First-principles data

compound; symmetry; system; functional; remark; result; experimental value
Fe2CoNi; P-6m2; -; MACE-MPA-0 (machine-learned potential); -; "c44 27.96 GPa; VRH Poisson's ratio 0.399; polycrystalline longitudinal sound velocity 4.758 km/s; shear sound speed (polycrystalline) 1.949 km/s; ΘD (elastic) 289.7 K"; -
wurtzite mercuric telluride; P6₃mc, hexagonal; -; PET-OMat-S+D3(BJ) (machine-learned potential); -; "c44 11.02 GPa; VRH Poisson's ratio 0.357; polycrystalline longitudinal sound velocity 2.741 km/s; shear sound speed (polycrystalline) 1.294 km/s; ΘD (elastic) 132.3 K"; "HgTe (F-43m): Poisson's ratio 0.344 (isotropic average of measured elastic constants), longitudinal speed of sound 2.76 km/s (298 K); HgTe (sphalerite, F-43m): Debye temperature 141 K"
SnZn₄SeTe₄; I4/mmm, tetragonal; -; PET-MAD-S 1.6 (machine-learned potential); -; "c44 29.65 GPa; VRH Poisson's ratio 0.263; polycrystalline longitudinal sound velocity 3.799 km/s; shear sound speed (polycrystalline) 2.154 km/s; ΘD (elastic) 246.6 K"; -
ReNi₅Al; P4/mmm, tetragonal; cell parameters taken from MnNi₅Al; PET-OMat-S (machine-learned potential); -; "c44 104.4 GPa; VRH Poisson's ratio 0.344; polycrystalline longitudinal sound velocity 5.403 km/s; shear sound speed (polycrystalline) 2.634 km/s; ΘD (elastic) 382.9 K"; -
GeSb₄Se₇; P-3m1, trigonal; -; rev-vdW-DF2; -; "c44 29.97 GPa; VRH Poisson's ratio 0.233"; -
Pb9SnBi2; P4/mmm; -; PET-OMat-S (machine-learned potential); -; "c44 7.81 GPa; VRH Poisson's ratio 0.414; polycrystalline longitudinal sound velocity 2.226 km/s; shear sound speed (polycrystalline) 0.852 km/s; ΘD (elastic) 90.79 K"; -
GdOH; R-3m; -; MACE-MPA-0 (machine-learned potential); -; "c44 59.95 GPa; VRH Poisson's ratio 0.283; polycrystalline longitudinal sound velocity 5.066 km/s; shear sound speed (polycrystalline) 2.788 km/s; ΘD (elastic) 390.1 K"; -
TaW₂Ru; Fm-3m, cubic; -; PBEsol; -; "c44 123.8 GPa; VRH Poisson's ratio 0.322; polycrystalline longitudinal sound velocity 5.088 km/s; shear sound speed (polycrystalline) 2.607 km/s; ΘD (elastic) 348.2 K"; -
AsIn2AlO6; R3; -; CHGNet 0.3.0 (machine-learned potential); -; "c44 13.87 GPa; VRH Poisson's ratio 0.341; polycrystalline longitudinal sound velocity 4.328 km/s; shear sound speed (polycrystalline) 2.124 km/s; ΘD (elastic) 303.9 K"; -
MgSn₄Se₅; I4/m, tetragonal; -; SOGGA; -; "c44 14.33 GPa; VRH Poisson's ratio 0.289"; -
AgIn₂AsSe₂; I-4m2, tetragonal; -; PET-OMat-S (machine-learned potential); -; "c44 23.13 GPa; VRH Poisson's ratio 0.329; polycrystalline longitudinal sound velocity 3.548 km/s; shear sound speed (polycrystalline) 1.792 km/s; ΘD (elastic) 194.1 K"; -
CrMnAl; I4mm, tetragonal; -; MACE-MPA-0 (machine-learned potential); -; "c44 116.1 GPa; VRH Poisson's ratio 0.230; polycrystalline longitudinal sound velocity 6.811 km/s; shear sound speed (polycrystalline) 4.032 km/s; ΘD (elastic) 577.9 K"; -
BaTa₄S₆; P4/mmm, tetragonal; -; SevenNet-0 (machine-learned potential); -; "c44 31.33 GPa; VRH Poisson's ratio 0.323; polycrystalline longitudinal sound velocity 4.345 km/s; shear sound speed (polycrystalline) 2.223 km/s; ΘD (elastic) 273.8 K"; -
CrCoGe; P-62m, hexagonal; -; PET-OMat-S (machine-learned potential); -; "c44 88.90 GPa; VRH Poisson's ratio 0.295; polycrystalline longitudinal sound velocity 5.440 km/s; shear sound speed (polycrystalline) 2.933 km/s; ΘD (elastic) 414.6 K"; -
Fe₄Ni₅; I4/mmm, tetragonal; -; MEAM (force field); doubtful: the cell is unstable against strain in DFT; "c44 96.42 GPa; VRH Poisson's ratio 0.315; polycrystalline longitudinal sound velocity 5.752 km/s; shear sound speed (polycrystalline) 2.987 km/s; ΘD (elastic) 441.8 K"; -
KBiSeTe; R3m, rhombohedral; -; PET-MAD-S 1.6 (machine-learned potential); -; "c44 19.26 GPa; VRH Poisson's ratio 0.262; polycrystalline longitudinal sound velocity 3.017 km/s; shear sound speed (polycrystalline) 1.714 km/s; ΘD (elastic) 175.3 K"; -